compound  symmetry  case  method  remark  result  observed
tetragonal PtCd2Zn  P4/mmm  -  revPBE  -  density of states within about 0.4 eV of the Fermi level 0.346 states/eV per atom  -
trigonal GeSi11  P3m1  substitutional In on the Ge site (InGe), sublattice concentration 1/4  DFT-PBEsol  doubtful: the moment doesn't fit the electron count, so bands are partly filled on this k-mesh  net spin moment of the cell 0.555 μB; largest spin moment on one atom 0.042 μB  -
monoclinic Na3Pb2  C2/m  -  DFT (LDA)  -  volume 28.6 Å³ per atom  -
Au4N3F3  C2  (100) surface, 13.4 Å film  DFT (r2SCAN)  doubtful: it includes the strain energy of another functional's geometry  surface energy 0.71 J/m²  -
SnPS3  R-3  sheet, 1 layer  rev-vdW-DF2  -  ionization energy 5.97 eV  -
CuInTe2  I-42d  (110) surface, 8.7 Å film  hybrid DFT (HSE06)  -  calculated band gap 1.56 eV  bulk CuInTe2 (chalcopyrite, I-42d): band gap 0.95 eV (298 K)
Ti  -  (0001) slab, about 9 Å thick, with silver in place of the outermost titanium  DFT-PBE  -  mean distance to the nearest neighbour 2.820 Å; height between the outermost atoms 6.837 Å; distance from a replaced site to the nearest atom of the rest of the film 2.879 Å  -
orthorhombic ZrTiO4 (100) surface  Pmma  slab thickness = 7.8 Å  DFT-PBE  -  surface energy 0.70 J/m²  -
tetragonal AgCuIn4  I422  neutral In-on-Cu antisite defect (InCu), 24-atom supercell, elemental reference states  DFT (r2SCAN)  -  formation energy 0.35 eV  -
hexagonal GaN (10-10) surface  -  slab thickness = 5.6 Å  DFT-PBE  -  calculated band gap 1.80 eV  bulk GaN (wurtzite, P63mc): band gap 3.4 eV (optical)
orthorhombic Nb2CN (100) surface  Imm2  slab thickness = 7.5 Å  DFT-PBEsol  doubtful: the average over energy may be far from the value at the Fermi level itself, and can even change the other way  density of states within about 0.2 eV of the Fermi level 0.707 states/eV per atom  -
Cd3HgZn4Se8  R3m  -  hybrid DFT (HSE06)  doubtful: it includes the strain energy of another functional's geometry  energy of mixing from CdZnSe2 and HgZnSe2 in the R3m structure 0.033 meV/atom  -
trigonal WMo2 (11-20) surface  P-3m1  slab thickness = 4.5 Å  DFT-PBE  -  mean distance to the nearest neighbour 2.577 Å; distance between the film's outermost nuclei 2.049 Å; shortest distance between two atoms 2.574 Å  -
InGa7Sb8  P-4m2  far pair  r²SCANh  -  calculated widest gap near the Fermi level 0.246 eV; calculated gap between filled and empty levels 0.246 eV  -
tetragonal LaCuOSe  P4/nmm  substitutional As on the Se site (AsSe), sublattice concentration 1/8  PET-OMat-S (machine-learned potential)  -  substitution energy 1.04 eV  -
monoclinic PdNiGe2  P21/m  -  PET-OMat-S (machine-learned potential)  without LO-TO splitting  highest zone-center phonon 246 cm⁻¹  -